Calculated properties

When trigonal tellurium is calculated with LAK (remark: doubtful: it relaxed to a cell whose proportions differ from the given one's by over 8%), the elastic tensor component C33 is 47.14 GPa, the elastic tensor component C44 is 12.79 GPa, the Hill-averaged Poisson ratio is 0.286, the longitudinal sound velocity vl (polycrystalline) is 2.138 km/s, the polycrystalline transverse sound velocity is 1.171 km/s and the Debye characteristic temperature from elastic data is 111.7 K. In experiments on Te (P3121), the C33 is 72.2 GPa (trigonal, single crystal), the C44 is 31.4 GPa (trigonal, adiabatic), the Poisson's ratio is 0.33 (hexagonal), the longitudinal speed of sound is 2610 m/s (hexagonal, 293 K), the transverse speed of sound is 1.41 km/s (polycrystal, 98% dense, ultrasonic pulse-echo) and the Debye temperature is 153 K (low-temperature value).
When CoZnOSe in P3m1 is calculated with CHGNet 0.3.0 (machine-learned potential) (remark: without LO-TO splitting), the maximum zone-center phonon frequency (no LO-TO splitting) is 342 cm-1.
When the hafnium molybdenum nitride HfMoN2 in P-6m2 (-1.6% uniaxial strain along [1-100]) is calculated with DFT-LDA, the theoretical Eg is 0.0 eV.
We ran optB88-vdW on the tungsten tin selenide WSnSe4 in P3m1 and found that its density of states N(E) averaged over approximately EF ± 0.2 eV is 0.312 states/eV per atom.
When Sn4Se3S in Pm-3m is calculated with SevenNet-0 (machine-learned potential), the cell volume per atom is 27 Å3/atom.
We ran hybrid DFT (HSE06) on cubic SrTiO3 in Pm-3m (+3% uniaxial strain along [001]) and found that its theoretical Eg is 3.2 eV. In the lab, unstrained SrTiO3 (Pm-3m) shows a band gap of 3.2 eV (powder, photoelectrochemical photocurrent spectrum).
When InSn in Cmme (at 1.5 GPa) is calculated with rev-vdW-DF2 (remark: without LO-TO splitting), the maximum zone-center phonon frequency (no LO-TO splitting) is 94 cm-1.
We ran DFT (PBEsol) on the silver bismuth oxide AgBiO2 in R-3m and found that its bulk modulus K is 98 GPa.
We ran DFT (PBEsol) on intermetallic Fe4Co in R-3m (-3.6% biaxial strain in the (0001) plane, other dimensions held) (remark: doubtful) and found that its density of states N(E) averaged over approximately EF ± 0.2 eV is 1.477 states/eV per atom, its strain energy is 72.01 meV atom⁻¹ and its average in-plane stress (tensile positive) is -35.72 GPa.
We ran PBE+D3(BJ) on BAlSb2 in R3m (+1% biaxial strain in the (0001) plane) and found that its cell volume per atom is 24 Å3/atom.
When a 2D form of germanium(II) selenide (+1.5% biaxial strain in its plane) is calculated with r2SCAN+rVV10, the ionization potential (IP) is 5.0 eV.
We ran PBE0@PBE on AlNbN2Br2 in Pm (+1% biaxial strain in the (100) plane, other dimensions held) and found that its theoretical direct band gap is 3.963 eV.
We ran DFT (PBEsol) on the lithium calcium nitride Li4CaN2 in I4_1/amd (-2.4% biaxial strain in the (001) plane) and found that its cell parameter a is 3.649 Å, its unit-cell edge length c is 25.61 Å, its crystallographic density Dx is 1.867 g cm⁻³, its average nearest-neighbor distance is 1.986 Å, its smallest first-neighbour distance of lithium is 1.826 Å and its longest Li–neighbour distance in the first coordination sphere is 2.153 Å.
We ran DFT (PBEsol) on β-Ti3Au (+1.6% biaxial strain in the (001) plane) and found that its density of states N(E) averaged over approximately EF ± 0.2 eV is 0.996 states/eV per atom, its strain energy is 6.773 meV atom⁻¹ and its average in-plane stress (tensile positive) is 4.581 GPa.
When zinc monoselenide in P6_3mc (on the lattice of ZnS) is calculated with DFT (PBEsol), the elastic tensor component C33 is 189.1 GPa and the elastic tensor component C44 is 18.14 GPa.
When intermetallic Ti3Nb2Ru5 in P2/m is calculated with MACE-MPA-0 (machine-learned potential), the modulus of rigidity (Hill average) is 66.98 GPa, the Young's modulus E in the Hill approximation is 182.0 GPa, the Hill-averaged Poisson ratio is 0.359, the longitudinal sound velocity vl (polycrystalline) is 5.767 km/s, the polycrystalline transverse sound velocity is 2.706 km/s and the Debye characteristic temperature from elastic data is 366.4 K.